[rigid-ion Morse (force field)] CoZnO2 (space group Cm), -1.5% biaxial strain in the (001) plane: V/N = 11.6 Å3/atom
[EAM (force field)] AlCuMoW (space group F-43m, no. 216): frequency of the lowest Γ-point optical mode (negative values denote imaginary frequencies) = 158.7 cm^-1
[DFT (PBE)] B2 nickel monoaluminide (space group Pm-3m, no. 221), -1% biaxial strain in the (001) plane: mass density = 5.902 g/cc, mean nearest-neighbour (NN) spacing = 2.502 Å, smallest first-neighbour distance of aluminum = 2.502 Å, d_max from Al to its first coordination shell = 2.502 Å, εzz (z normal to the (001) plane) = 1.589 %; vs lab value: unstrained NiAl (Pm-3m): density 5.9 g/cm³ (298 K)
[DFT (PBEsol)] hafnium titanate (space group P-421m, no. 113), +2.4% biaxial strain in the (001) plane: εzz (z normal to the (001) plane) = -1.318 %
[DFT-LDA] SnMoS4 (space group P-6m2) (remark: without LO-TO splitting): maximum zone-center phonon frequency (no LO-TO splitting) = 433 cm^-1
[DFT (PBEsol)] Co2Zr (space group Fd-3m, no. 227): frequency of the lowest Γ-point optical mode (negative values denote imaginary frequencies) = 105.7 cm^-1
[DFT (PBE)] nickel(II) oxide, isolated sheet, +0.8% uniaxial strain in its plane, at right angles to a shortest lattice vector: mean nearest-neighbour (NN) spacing = 1.922 Å, thickness between the outermost atoms = 0.000 Å, smallest first-neighbour distance of oxygen = 1.922 Å, d_max from O to its first coordination shell = 1.922 Å, lateral strain ε_lat (in-plane) = -0.420 %
[DFT-LDA] GePb2C2Sn (space group P3m1): V/N = 20.7 Å3/atom
[r2SCAN+D3(BJ)] cesium lead fluoride (space group Pm-3m, no. 221), on the lattice of CsCaF3: CBM effective mass = 0.33 m_e
[r2SCAN meta-GGA] Mn6O8Sn (space group Immm, no. 71): maximum local spin moment = 4.370 μB
[PET-OMat-S (machine-learned potential)] tin triphosphide (space group R-3m, no. 166), +4.5% uniaxial strain along [0001], other dimensions held (remark: without LO-TO splitting): maximum zone-center phonon frequency (no LO-TO splitting) = 398 cm^-1
[LDA+U] La2NiO6Ti (space group P4/mmm, no. 123) (remark: doubtful): magnetic moment = 0.19 Bohr magnetons per atom
[DFT (PBE)] pyrochlore Hf2O7Sm2: maximum local spin moment = 4.973 μB
[DFT (PBEsol)] CdPbTe2 (space group C2/m, no. 12), -1% biaxial strain in the (001) plane: calculated VBM–CBM gap = 0.00 eV
[r2SCAN meta-GGA] strontium hafnium sulfide (space group P4mm, no. 99): CBM effective mass = 0.27 m_e
[DFT (PBEsol)] AsHg3ISe4 (space group P63mc, no. 186), at 3 GPa (remark: doubtful: the k-points may have missed a band edge, or a crossing of bands): CBM effective mass = 0.15 m_e
[DFT (PBEsol)] FePt3 (space group Pm-3m, no. 221), on the lattice of Ni3Fe: magnetic moment = 0.83 Bohr magnetons per atom; vs lab value: unstrained FePt3 (disordered, Fm-3m): saturation moment per atom 1 μB (disordered by plastic deformation, 24.9 at.% Fe)
[PET-MAD-S 1.6 (machine-learned potential)] Li2TaNbO6 (space group R3), +1.2% biaxial strain in the (0001) plane: V/N = 11.3 Å3/atom
[SCAN] Cd2LiPt (space group Fm-3m, no. 225), on the lattice of LiPtGa2: density of states N(E) averaged over approximately EF ± 0.2 eV = 0.256 states/eV per atom, average Fermi velocity = 12.38 10⁵ m/s
[r2SCAN meta-GGA] AlInN2 (space group P-6m2, no. 187), at 4 GPa: calculated VBM–CBM gap = 1.25 eV; vs lab value: Al0.5In0.5N (alloy, wurtzite, P63mc): optical gap 2.56 eV (film, sputtered on sapphire, degenerate n-type 10^20-10^21 cm-3, Burstein-Moss shifted)
[DFT (PBE)] MoO4W (space group P-6m2, no. 187): CBM effective mass = 0.64 m_e
[WC] AgIS4 (space group I41/a, no. 88): density of states N(E) averaged over approximately EF ± 0.4 eV = 0.629 states/eV per atom
[DFT (PBE)] α-cadmium sulphate: unit-cell parameter a = 6.588 Å, cell length b = 4.857 Å, unit-cell parameter c = 4.888 Å, mass density = 4.426 g/cc, mean nearest-neighbour (NN) spacing = 1.622 Å, smallest first-neighbour distance of oxygen = 1.479 Å; vs lab value: a = 6.558, b = 4.698, c = 4.719 Å (diffraction, on the paper's own axes), density 4.69 g/cm³ (rhombic)
[GW (G0W0 from LDA)] aluminum nitride (space group F-43m, no. 216): calculated lowest direct bandgap = 5.788 eV; vs lab value: AlN (F-43m): smallest direct gap 5.93 eV (film, spectroscopic ellipsometry)